Calculations on TiVP4O14 (space group #1) (biaxially strained by +2% in the (001) plane) with DFT (PBEsol) yield a largest atomic spin magnetic moment of 0.985 μB. With DFT (PBEsol), we obtain for Al2Cu (space group I4/mmm) (-1% uniaxial strain along [100]) (remark: doubtful) an E_strained − E_unstrained of 0.596 meV atom⁻¹. With MACE-MPA-0 (machine-learned potential), we obtain for CrFeCN (space group P3m1) (-1.6% biaxial strain in the (0001) plane) (remark: doubtful) an E_strained − E_unstrained of 8.194 meV atom⁻¹ and an average in-plane stress (tensile positive) of -9.188 GPa. With DFT (PBEsol), we obtain for GaBSb2 (space group #156) a lowest Γ-point phonon frequency excluding acoustic modes (imaginary reported as negative) of 48.51 cm-1. Calculations on ScRe6Ge6 (space group #191) with MACE-MPA-0 (machine-learned potential) (remark: without LO-TO splitting) yield a highest optical phonon frequency at Γ of 273 cm-1. With DFT (PBE), we obtain for Ta2NbTiC3 (space group #160) (at p = 10 GPa) a density of electronic states g(E) within roughly 0.2 eV on either side of the Fermi level of 0.450 states/eV per atom. With DFT (PBEsol), we obtain for Y2HgSe4 (space group #156) (at p = 1.5 GPa) an average volume per atom of 31.8 Å3/atom. Calculations on PtCuCo (space group #216) with PET-OMat-S (machine-learned potential) yield an average volume per atom of 15.0 Å3/atom. Calculations on HfTiAg (space group #107) (biaxially strained by +1% in the (100) plane) with DFT (PBEsol) yield a density of electronic states g(E) within roughly 0.2 eV on either side of the Fermi level of 0.524 states/eV per atom, an average vF of 3.940 10⁵ m/s, an E_strained − E_unstrained of 2.051 meV atom⁻¹ and an average in-plane stress (tensile positive) of 2.001 GPa. With DFT (PBEsol), we obtain for HfTeF2 (space group #123) (+2% biaxial strain in (001), no Poisson relaxation) (remark: without LO-TO splitting) a highest optical phonon frequency at Γ of 358 cm-1. With DFT-LDA, we obtain for RhCo (space group #221) an average volume per atom of 12.0 Å3/atom. With r2SCAN meta-GGA, we obtain for Ti2CGe MAX phase (space group #194) (uniaxial strain ε = +1% along [0001]) a theoretical Eg of 0.00 eV. In experiments on unstrained Ti2CGe (P63/mmc), the band gap is 0 eV (a metal, no gap). Calculations on Pb3Nb2O8 (space group #5) with PET-OMAD-S (machine-learned potential) (remark: without LO-TO splitting) yield a highest optical phonon frequency at Γ of 790 cm-1. Calculations on Ni3Au (space group #221) with PET-OMat-S (machine-learned potential) yield a bulk modulus B0 of 186 GPa. With DFT (PBEsol), we obtain for PbBeS2 (space group R-3m) a lowest Γ-point phonon frequency excluding acoustic modes (imaginary reported as negative) of -87.60 cm-1. Calculations on CdZnSe2 (space group #156) with r²SCAN+D3(BJ) yield an average volume per atom of 25.3 Å3/atom.